Calculations on Bi4STe5 (No. 8) (+2.25% shear strain between [010] and [001]) with HSEsol yield a calculated E_gap of 0.80 eV. Calculations on the Co-In compound Co2In3 (No. 164) with WC (remark: doubtful: it includes the strain energy of another functional's geometry) yield an E_form of 0.05 eV per atom. Calculations on the Pt-Fe-Ni compound PtFe6Ni7 (No. 123) (at 1.5 GPa) with DFT (PBEsol) yield an average volume per atom of 11.1 Å³ per atom. With GW (G0W0@r²SCAN), we obtain for CrVO4-type GaPO4 (Cmcm) a calculated E_gap of 6.27 eV. Experiment gives GaPO4 (P3121) a band gap of 7.1 eV. Calculations on Sb4S2Se3Te (Pm) with Hartree-Fock yield a median optical transition energy of 6.680 eV. Calculations on lanthanum yttrium boride (LaY2B6) (No. 166) (+3% biaxial strain in the (0001) plane) with HSE06 hybrid DFT yield a calculated E_gap of 0.00 eV. Calculations on C52H62Si2 (P-1) with HSE06+D3(BJ) yield a calculated E_gap of 0.89 eV. With HSEsol, we obtain for AlB2-type ZrB2 (No. 191) a density of states within about 0.2 eV of the Fermi energy of 0.080 states/eV per atom. Calculations on the Ni-Ag-In compound Ni5Ag3In4 (No. 156) (+4.5% uniaxial strain along [11-20]) with r2SCAN meta-GGA yield an a of 4.345 Å, a c-axis lattice parameter of 11.06 Å, a theoretical density of 9.569 g/cm3, a mean nearest-neighbor separation of 2.630 Å, a shortest bond length from Ag to its first coordination sphere of 2.626 Å and a largest Ag–ligand distance in the first coordination shell of 3.376 Å. Calculations on calcium titanium oxide (Ca3Ti2O7) (No. 44) with r2SCAN meta-GGA yield an electron effective mass of 0.74 m0. With vdW-DF-cx, we obtain for lead mercury telluride (Pb3HgTe4) (No. 123) (at 6 GPa) (remark: doubtful: the average over energy may be far from the value at the Fermi level itself, and can even change the other way) a density of states within about 0.2 eV of the Fermi energy of 0.261 states/eV per atom. Calculations on lutetium tantalum oxide (LuTaO4) (No. 36) with LAK yield an orientationally averaged effective hole mass (harmonic average) of 1.867 m0.